First-principles data

Calculations on a neutral vacancy on the N sublattice (site 5 of 8) in ordered Ge₀.₅Si₂.₅N₄ (space group Pm, No. 6) (28-atom supercell) with DFT-HSE06 yield a calculated largest gap near EF of 2.395 eV and a calculated energy gap between occupied and unoccupied states of 0.000 eV. Calculations on neutral S on the Sb site in ordered BiSbS₀.₅Te₂.₅ (space group P1̄, No. 2) (30-atom supercell) with r²SCANh (remark: doubtful: the step to a band edge, which was taken from another method's bands, may not hold here) yield a calculated largest gap near EF of 0.219 eV and a calculated energy gap between occupied and unoccupied states of 0.141 eV. With HSE06@PBE, we obtain for monoclinic AlNbO₄ a calculated largest gap near EF of 5.540 eV and a calculated energy gap between occupied and unoccupied states of 5.540 eV. Calculations on RhAlO₃ (space group P6₃/mmc, No. 194) with DFT-HSE06 yield a calculated largest gap near EF of 3.849 eV and a calculated energy gap between occupied and unoccupied states of 3.849 eV. With DFT-HSE06, we obtain for ordered In₀.₇₅Ga₀.₂₅P (space group P1, No. 1) a calculated largest gap near EF of 1.594 eV and a calculated energy gap between occupied and unoccupied states of 1.594 eV. As measured, In0.75Ga0.25P (P63mc) has a band gap of 1.6 eV (nanostructure, 10 K, photoluminescence assigned to band-to-band emission). Calculations on a neutral N vacancy (site 6 of 8) in SnGeSi4N8 (space group Pm) (28-atom cell) with PBE+D3 yield a calculated largest gap near EF of 1.113 eV and a calculated energy gap between occupied and unoccupied states of 0.000 eV. Calculations on a neutral vacancy on the Ga sublattice (site 1 of 4) in InGa₂Se₃ (space group P3m1, No. 156) (36-atom supercell) with r²SCAN+D3(BJ) yield a calculated largest gap near EF of 0.277 eV and a calculated energy gap between occupied and unoccupied states of 0.000 eV. With DFT-PBEsol, we obtain for O substituting for N (site 4 of 4) in ordered Al₀.₂₅Ga₀.₇₅N (space group P3m1, No. 156) (substituted fraction x = 1/16) a calculated largest gap near EF of 1.921 eV and a calculated energy gap between occupied and unoccupied states of 0.000 eV. In the lab, Al0.25Ga0.75N (alloy, amorphous) shows an optical gap of 4.1 eV (film, from transmission cutoff near 300 nm, UV-visible transmission). Calculations on Rb₂PtS₂ (space group Immm, No. 71) with HSE06@PBE yield a calculated largest gap near EF of 2.314 eV and a calculated energy gap between occupied and unoccupied states of 2.314 eV. With PBE+D3, we obtain for a neutral P self-interstitial in AlPS₂Se₂ (space group P4̄, No. 81) (24-atom supercell) a calculated largest gap near EF of 1.063 eV and a calculated energy gap between occupied and unoccupied states of 0.000 eV. With DFT (LDA), we obtain for a neutral Ga self-interstitial in ordered ScIn₀.₅Ga₀.₅O₃ (space group R3, No. 146) (40-atom supercell) a calculated largest gap near EF of 2.053 eV and a calculated energy gap between occupied and unoccupied states of 0.000 eV. Calculations on LuSi₂TaO₈ (space group I4̄, No. 82) with HSE06@PBE yield a calculated largest gap near EF of 5.357 eV and a calculated energy gap between occupied and unoccupied states of 5.357 eV. With PBE0, we obtain for a neutral Te vacancy (site 2 of 7) in Bi2Sb4Se2Te7 (space group P1) (30-atom cell) a calculated largest gap near EF of 1.212 eV and a calculated energy gap between occupied and unoccupied states of 1.212 eV. Calculations on Sn substituting for Al in ordered Ga₀.₅Al₀.₅B₂N₃ (space group Cm, No. 8) (substituted fraction x = 1/6) with DFT-HSE06 yield a calculated largest gap near EF of 3.204 eV, a calculated energy gap between occupied and unoccupied states of 1.147 eV, a net spin magnetization integrated over the cell of 1 Bohr magnetons and a maximum atom-resolved spin moment of 0.187 Bohr magnetons. With HSE06@PBE, we obtain for a neutral vacancy on the O sublattice (next to 2 Ge and 1 Sn) in ordered Ge₀.₅Sn₀.₂₅Si₀.₂₅O₂ (space group Immm, No. 71) (36-atom supercell) a calculated largest gap near EF of 3.028 eV and a calculated energy gap between occupied and unoccupied states of 3.028 eV. With WC, we obtain for θ-Al₂O₃ (space group C2/m, No. 12) a calculated largest gap near EF of 4.525 eV and a calculated energy gap between occupied and unoccupied states of 4.525 eV. In the lab, it shows a band gap of 7.4 eV (θ). With HSE06@PBE, we obtain for a neutral O vacancy in Mg2GeO4 (space group Fd-3m) (28-atom cell) a calculated largest gap near EF of 3.397 eV and a calculated energy gap between occupied and unoccupied states of 3.397 eV. As measured, Mg2GeO4 (spinel, Fd-3m) has an optical gap of 5.1 eV (film, spectroscopic ellipsometry). Calculations on ordered Hf₀.₅Zr₀.₅O₂ (space group Pc, No. 7) with DFT-r2SCAN yield a calculated largest gap near EF of 4.436 eV and a calculated energy gap between occupied and unoccupied states of 4.436 eV. With DFT-PBEsol, we obtain for a sheet of Sb2SeTe2 a calculated largest gap near EF of 0.798 eV and a calculated energy gap between occupied and unoccupied states of 0.798 eV. Calculations on ordered BaHf₀.₅Zr₀.₅O₃ (space group P4/mmm, No. 123) with PW91 yield a calculated largest gap near EF of 3.222 eV and a calculated energy gap between occupied and unoccupied states of 3.222 eV. Calculations on HgZnGa4S8 (space group P1) with HSE06@PBE yield a calculated largest gap near EF of 2.633 eV and a calculated energy gap between occupied and unoccupied states of 2.633 eV. Calculations on Al substituting for Ga (6-fold site) in In₂Ga₂GeO₈ (space group P1, No. 1) (substituted fraction x = 1/4) with HSE06@PBE yield a calculated largest gap near EF of 3.245 eV and a calculated energy gap between occupied and unoccupied states of 3.245 eV. Calculations on ordered MoSe₀.₅Te₁.₅ (space group P3̄m1, No. 164) with rev-vdW-DF2 yield a calculated largest gap near EF of 0.204 eV and a calculated energy gap between occupied and unoccupied states of 0.204 eV. With DFT-HSE06, we obtain for a neutral Cu interstitial defect in Sr₂MnO₄ (space group I4/mmm, No. 139) (28-atom supercell) a calculated largest gap near EF of 0.473 eV, a calculated energy gap between occupied and unoccupied states of 0.000 eV, a net spin magnetization integrated over the cell of 1 Bohr magnetons and a maximum atom-resolved spin moment of 3.488 Bohr magnetons.